Computed values

## Sr2In2O5 (C2/m)
DFT (PBEsol) results
calculated smallest direct gap: 1.925 eV

## NbW3SSe7 (Pm), neutral W vacancy (site 1 of 3), 24-atom cell
r2SCAN+rVV10 results
remark: doubtful: the cell, or its vacuum, may be too small for this result
D(E) averaged from about 0.4 eV below to about 0.4 eV above E_F: 0.162 states/eV per atom

## Al1 Co8 Ta1 Ti2 (Pmm2), Ti-site Zr (next to 2 Al, 12 Co and 2 Ti), 1 of 4 replaced
DFT (r2SCAN) results
remark: doubtful
substitution energy E_sub: -0.06 eV

## Mo1 Se8 Ti2 W1 (Imm2), Se-site Cl (site 3 of 4), 1 of 16 replaced
rVV10 results
substitution energy E_sub: -1.21 eV

## Fe1 Si2 Zr2 (P4/mbm), (100) facet, t_film = 12.3 Å
optB88-vdW results
D(E) averaged from about 0.2 eV below to about 0.2 eV above E_F: 0.679 states/eV per atom

## C2 N1 Zr3 (P3̄m1), (101̄0) facet, t_film = 8.5 Å
DFT (r2SCAN) results
workfunction: 4.12 eV

## Mg1 N2 V1 (R3̄m), (112̄0) facet, t_film = 7.2 Å
DFT (r2SCAN) results
magnetization M: 0.13 μB per atom

## Au1 Zr8 (I4/mmm), (110) facet, t_film = 13.5 Å
DFT (r2SCAN) results
workfunction: 3.91 eV

## Cd4 Hg3 Te7 (P1), neutral vacant Hg site (site 3 of 3), supercell size: 28 atoms, reference: pure elements
hybrid DFT (HSE06) results
remark: doubtful: it includes the strain energy of another functional's geometry
energy of formation: 2.64 eV

## CaNi4Sn6 (I-42m), (001) surface, 9.4 Å film
GAM results
workfunction: 4.31 eV

## Cu1 In3 La3 Pd2 (P31m), neutral vacant In site, 27 atoms per supercell
AM05 results
D(E) averaged from about 0.4 eV below to about 0.4 eV above E_F: 0.618 states/eV per atom

## In1 Pt4 (Imma), (001) facet, t_film = 13.9 Å
r2SCAN+D3(BJ)-ATM+SOC results
workfunction: 4.69 eV

## Ba1 Ge3 Ir1 (I4mm), Ge-site Sb (4-fold site), 1 of 15 replaced
optB88-vdW results
D(E) averaged from about 0.4 eV below to about 0.4 eV above E_F: 0.362 states/eV per atom

## tavorite LiCoSO₄F, Co-site Fe (site 1 of 2), 1 of 4 replaced
HSE12 results
remark: doubtful
calculated largest spacing between adjacent energy levels near the Fermi level: 4.473 eV

## Ca2 Sr1 Zn2 (I4/mmm), (100) facet, t_film = 4.9 Å
DFT (PBEsol) results
D(E) averaged from about 0.2 eV below to about 0.2 eV above E_F: 0.734 states/eV per atom

## Sr2CaAg2 (P4/mbm), neutral Ag interstitial, 30-atom cell
AM05 results
D(E) averaged from about 0.4 eV below to about 0.4 eV above E_F: 0.640 states/eV per atom

## O8 Si1 Ti3 (P3m1)
DFT (r2SCAN) results
remark: doubtful: the cell and its end members may not have kept one structure
enthalpy of mixing ΔH_mix from the P63/mmc end members SiO₂ and TiO₂: 15.14 meV per atom

## Pd5 Te2 (C2/m), (001) facet, t_film = 11.8 Å
hybrid DFT (HSE06) results
remark: doubtful: a label or description may not fit the structure that was computed
D(E) averaged from about 0.2 eV below to about 0.2 eV above E_F: 0.408 states/eV per atom

## Al5 Co4 Ta1 (P4/mmm), (101) facet, t_film = 8.3 Å
DFT (LDA) results
calculated bandgap energy: 0.00 eV

## Au1 Sr1 Zn11 (P1̄), neutral vacant Zn site (next to 10 Zn), 26 atoms per supercell
SG4 results
D(E) averaged from about 0.4 eV below to about 0.4 eV above E_F: 0.342 states/eV per atom

## ε-In₂S₃, In-site Ni, 1 of 12 replaced
DFT (PBEsol) results
total spin magnetic moment of the cell: 1 μB
maximum local spin moment: 0.572 μB

## Ca1 In8 La2 Y1 (R3m)
MACE-MPA-0 (machine-learned potential) results
cell volume per atom: 27.1 Å^3/atom

## Cd1 O1 (Fm3̄m)
DFT (LDA) results
cell volume per atom: 12.4 Å^3/atom
measured: volume 12.94 Å³/atom (diffraction)

## BaTeS3 (Pnma), Sr substituting for Ba, 1 in 8
DFT (r2SCAN) results
unit-cell edge length a: 7.550 Å
b lattice parameter: 6.964 Å
unit-cell edge length c: 10.97 Å
average bond length at the dopant site (9 nearest neighbors): 3.361 Å
change in cell volume per atom: -0.841 %

## Cu4 Y3 Zn2 (C2/m), (010) facet, t_film = 8.5 Å
MACE-MPA-0 (machine-learned potential) results
surface formation energy: 1.10 J m⁻²

## Ag2 Br6 Mo1 (R3̄)
optB86b-vdW+SOC results
D(E) averaged from about 0.2 eV below to about 0.2 eV above E_F: 0.532 states/eV per atom
maximum local spin moment: 1.805 μB
largest absolute orbital contribution to an atom's magnetic moment: 0.065 μB

## Bi2 Ga2 Sn1 (I4/mmm), Bi-site Ag, 1 of 10 replaced
DFT (LDA) results
substitution energy E_sub: 0.16 eV

## CaIrP (P213), (001) surface, 6.1 Å film
DFT (r2SCAN) results
mean nearest-neighbour distance: 2.421 Å
extent of the slab's atomic coordinates along the surface normal: 5.184 Å
separation of the closest pair of atoms: 2.187 Å

## wurtzite BP (P63mc), Mn substituting for B, 1 in 36
hybrid DFT (HSE06) results
remark: doubtful: it includes the strain energy of another functional's geometry
substitution energy E_sub: 3.87 eV

## In2 La3 Zn1 (P4/mmm), (110) facet, t_film = 10.6 Å
DFT (PBEsol) results
D(E) averaged from about 0.2 eV below to about 0.2 eV above E_F: 0.838 states/eV per atom

## Ba2 O6 Sr1 W1 (C2/m)
hybrid DFT (HSE06) results
unit-cell edge length a: 10.42 Å
b lattice parameter: 6.030 Å
unit-cell edge length c: 6.120 Å
D_calc: 6.763 g/cm³
mean nearest-neighbour distance: 2.124 Å
conventional-cell β: 124.9 °

## Hf3 S2 Se2 Te2 (C2), neutral antisite Te on the S sublattice, supercell size: 27 atoms, reference: pure elements
HSE06+D3(BJ) results
remark: doubtful: it includes the strain energy of another functional's geometry
energy of formation: 1.26 eV